Benchmark for Heusler MnNi2Ge (Fm-3m)

Lattice constant a: calculated: PBE 5.807 Å; PBEsol 5.715 Å | lab: 5.822 Å (L2_1 Heusler, cubic, 300 K, x-ray diffraction)